Calculated properties

Calculations on Ba6SiGeO10 (I-42m) with SevenNet-0 (machine-learned potential) yield a cell volume per atom of 17.7 A^3/atom.

Calculations on TiMoSi4 (#22) with MACE-MPA-0 (machine-learned potential) yield a cell volume per atom of 13.7 A^3/atom.

Calculations on ordered Ba0.5Sr0.5F2 (#123) with PBE+D3 yield a cell volume per atom of 18.2 A^3/atom.

Calculations on ordered InTe0.5Se0.5 (#160) with PBE+D3(BJ) yield a cell volume per atom of 31.8 A^3/atom.

With PET-MAD-S 1.6 (machine-learned potential), we obtain for iridium monosilicide (#198) a cell volume per atom of 13.3 A^3/atom. As measured, IrSi (Pnma) has a volume of 13.99 Å³/atom (diffraction).

With PET-OMAD-S (machine-learned potential), we obtain for Ga3As2Sb (Imm2) a cell volume per atom of 24.5 A^3/atom.

Calculations on ordered Hf0.75Zr0.25O2 (#121) with PBEsol yield a cell volume per atom of 10.9 A^3/atom.

With SevenNet-l3i5 (machine-learned potential), we obtain for Ba2TeS (P4/mmm) a cell volume per atom of 38.9 A^3/atom.

With PBEsol, we obtain for V2ZnAl (P4/mmm) a cell volume per atom of 13.5 A^3/atom.

With PBEsol, we obtain for cesium hexafluorostannate(IV) (#164) a cell volume per atom of 19.0 A^3/atom.

Calculations on NaAgP4Bi2Se12 (#1) with PBE yield a cell volume per atom of 28.2 A^3/atom.

With PET-OMat-S (machine-learned potential), we obtain for ordered Al0.5In0.5 (#123) (remark: doubtful: it relaxed to a cell whose proportions differ from the given one's by over 8%) a cell volume per atom of 22.1 A^3/atom.

With PBEsol, we obtain for GeSiN2O (#4) a cell volume per atom of 12.9 A^3/atom.

Calculations on ordered AlSb0.5P0.5 (#160) with PBEsol yield a cell volume per atom of 24.6 A^3/atom.

Calculations on SnGe2 (Cm) with PET-MAD-S 1.6 (machine-learned potential) yield a cell volume per atom of 27.1 A^3/atom.

Calculations on CdHg2Zn2Te5 (#44) with r2SCAN yield a cell volume per atom of 32.5 A^3/atom.

With PBE, we obtain for CsBSe3 (#14) a cell volume per atom of 30.9 A^3/atom. In the lab, it shows a volume of 28.56 Å³/atom (diffraction).

With PET-OMAD-S (machine-learned potential), we obtain for SnSiGeC (#160) a cell volume per atom of 18.3 A^3/atom.

Calculations on Al3As2P (#36) with RPBE yield a cell volume per atom of 23.2 A^3/atom.

Calculations on SiC (Imm2) with PBEsol yield a cell volume per atom of 10.9 A^3/atom. In experiments on SiC (27-layer polytype, R3m), the volume is 10.34 Å³/atom (diffraction).

With MACE-MPA-0 (machine-learned potential), we obtain for cobalt ferrite (#227) a cell volume per atom of 11.4 A^3/atom.

With MACE-MPA-0 (machine-learned potential), we obtain for LaYO3 (P3m1) a cell volume per atom of 15.3 A^3/atom.

Calculations on Sc3GaBAl3N8 (Pm) with PBEsol yield a cell volume per atom of 11.4 A^3/atom.

With optB88-vdW, we obtain for ordered CdTe0.75Se0.25 (#215) a cell volume per atom of 34.8 A^3/atom.